DFT results

compound; symmetry; method; result; measured
BN2Na2Rb; I4/mmm, tetragonal; hybrid DFT (HSE06); calculated band gap 3.19 eV; -
intermetallic YPd2Ga3; P6/mmm, hexagonal; r2SCAN, for the best-conducting or the mean polarisation; energy of the lowest plasmon for the best-conducting or the mean polarisation 14.17 eV; -
orthorhombic MgSiN2; Pna21; DFT (r2SCAN); formation energy -1.37 eV per atom; -
ClTeY; P21/m, monoclinic; DFT (r2SCAN); electronic permittivity 4.58; -
palladium chloride (PdCl2); Pnnm, orthorhombic; DFT (r2SCAN); volume 26.0 Å³ per atom; volume 23.33 Å³/atom (diffraction)
gold rhenium oxide (AuReO4); C2/c, monoclinic; DFT (r2SCAN); "density-of-states mass of the electrons 2.43 mₑ; electron mass in the lightest direction 0.91 mₑ; electron mass in the heaviest direction 6.93 mₑ; electrons' distance to the next band at their edge 0.59 eV; density-of-states mass of the holes 6.70 mₑ; hole mass in the lightest direction 1.39 mₑ"; -
zinc hafnium nitride (ZnHfN2); P3m1, trigonal; r2SCAN+rVV10; magnetic moment 0.00 μB per atom; -
BaGeP2S6; P21, monoclinic; DFT (r2SCAN); formation energy -0.81 eV per atom; -
thallium tin sulfide (Tl2SnS3); C2/m, monoclinic; r2SCAN+rVV10; "density 6.36 g/cm³; energy above competing phases 18 meV/atom; cohesive energy 3.40 eV/atom"; density 6.27 g/cm³ (monoclinic)
H3Pt3Si; P-3m1, trigonal; DFT (PBEsol); magnetic moment 0.00 μB per atom; -
potassium barium phosphide (K6Ba3P4); R3m, rhombohedral; DFT (PBEsol); formation energy -0.56 eV per atom; -
sodium aluminum arsenide (Na3AlAs2); Ibam, orthorhombic; r2SCAN, of the electrons alone, at long wavelengths; "birefringence 0.245; refractive index 2.540"; -